Calculated properties

We ran HSE on GeSnO3 (Pm-3m) and found that its computed smallest direct gap is 3.537 eV.
When defect chalcopyrite HgGa2S4 (I-4) is calculated with GW (G₀W₀@PBE), the computed smallest direct gap is 2.686 eV. Experiment gives HgGa2S4 (I-4) a smallest direct gap of 2.84 eV.
When ordered GaSe0.5S0.5 (P-6m2) is calculated with GW (G₀W₀@PBE), the computed smallest direct gap is 2.014 eV.
We ran DFT-LDA on SrPbHfTiO6 (Pmm2) and found that its computed smallest direct gap is 2.818 eV.
When hexagonal lanthanum oxide (P-3m1) (+0.5% biaxial strain parallel to (0001)) is calculated with PBE+D3(BJ), the computed smallest direct gap is 3.957 eV. As measured, La2O3 (C-form, Ia-3) has an optical gap of 5.6 eV (film, onset of strong absorption, UV absorption edge).
When CdZn5O6 (P3m1) is calculated with HSE06@PBE, the computed smallest direct gap is 1.718 eV.
When Cs2AgBiBr6 (Fm-3m) is calculated with GGA-PBEsol, the computed smallest direct gap is 2.223 eV. In the lab, Cs2AgBiBr6 (Fm-3m) shows a smallest direct gap of 2.5 eV (film, optical absorption).
When ZrCl4 (P2/c) (-0.75% biaxial strain in the (010) plane) is calculated with HSE06@PBE, the computed smallest direct gap is 5.204 eV.
We ran r²SCAN+D4 on BaSrF2Cl2 (Imma) (ε_[010] = -0.5%, uniaxial) and found that its computed smallest direct gap is 6.213 eV.
We ran HSE06@PBE on ordered Ga0.5Al0.5Sb (Cm) (+6.75% [100]/[010] shear strain) and found that its computed smallest direct gap is 0.850 eV.
We ran DFT-LDA on LaYBr3Cl3 (P-6) (+2.25% biaxial strain parallel to (0001)) and found that its computed smallest direct gap is 3.282 eV.
We ran GW (G₀W₀@PBE) on BiAsSTe2 (R3m) (fixed BiSbSTe2 cell) and found that its computed smallest direct gap is 0.272 eV.
We ran GW (G₀W₀@PBE) on HfNiGe (F-43m) (+1% biaxial strain parallel to (001)) and found that its computed smallest direct gap is 1.913 eV.
When LiAlCo4Se8 (F-43m) is calculated with HSE, the computed smallest direct gap is 1.727 eV.
We ran GLLB-SC on Ba2ZrTiO6 (P4mm) (+2% uniaxial strain along [100]) and found that its computed smallest direct gap is 4.862 eV.
When InGaS3 (C2/m) is calculated with GGA-PBEsol, the computed smallest direct gap is 0.769 eV. When InGaS3 (P61) is measured, the band gap is 2.73 eV (imaging spectroscopic ellipsometry).
When a two-dimensional structure of WMoSe3Te (uniaxial strain of -1.5% parallel to the shortest primitive vector) is calculated with rev-vdW-DF2, the computed smallest direct gap is 1.360 eV.
We ran HSE on Ba2PbP2 (P-4m2) and found that its computed smallest direct gap is 0.496 eV.
We ran r²SCAN on Ag2MgHgAs2S6 (P1) (ε_[100] = -0.75%, uniaxial) and found that its computed smallest direct gap is 1.855 eV.
We ran GGA-PBE on NaMnAs (P4/nmm) and found that its computed smallest direct gap is 0.427 eV.
We ran GGA-PBE on altaite (lead telluride) (ε_[001] = -2%, uniaxial) and found that its computed smallest direct gap is 0.776 eV. Experimentally, unstrained PbTe (rocksalt, Fm-3m) has a smallest direct gap of 0.32 eV (300 K, direct).
We ran HSE06@PBE on a two-dimensional structure of CdSn3O4 (fixed MgSn3O4 cell) and found that its computed smallest direct gap is 2.107 eV.
When a two-dimensional structure of molybdenum disulfide is calculated with GGA-PBE, the computed smallest direct gap is 1.682 eV.
We ran WC on BaPbTi2O6 (P4mm) (remark: doubtful: it relaxed to a cell whose proportions differ from the given one's by over 8%) and found that its computed smallest direct gap is 2.086 eV.
We ran HSE06@PBE on InGaAsP (Pmn21) and found that its computed smallest direct gap is 1.250 eV.
We ran GGA-PBE on K4SbVO6 (P3) and found that its computed smallest direct gap is 1.808 eV.
When SnSi7 (Cm) (+4.5% uniaxial strain along [100], other dimensions held) is calculated with PW91 (remark: doubtful: the gap is so narrow that the bands may be crossed or inverted), the computed smallest direct gap is 0.194 eV.
We ran HSE on HfGeTiSiO8 (I-4m2) and found that its computed smallest direct gap is 2.716 eV.
We ran r²SCAN on titanite-type MnSi2O5 (AFM, alternating (001) planes) and found that its computed smallest direct gap is 3.586 eV.
When SrMgO2 (R-3m) is calculated with PBE+D3, the computed smallest direct gap is 3.919 eV.
When NaNO3 (R3m) is calculated with HSE06@PBE, the computed smallest direct gap is 4.686 eV.
We ran HSEsol on In3GaTe2Se2 (F222) and found that its computed smallest direct gap is 0.403 eV.